Computed values

rock-salt NaBr (Fm-3m) by PBE (remark: without LO-TO splitting) → highest Γ-point phonon frequency 122 1/cm [experiment: NaBr (Fm-3m): highest zone-centre phonon = 135 cm⁻¹ (film, far-infrared transmission)]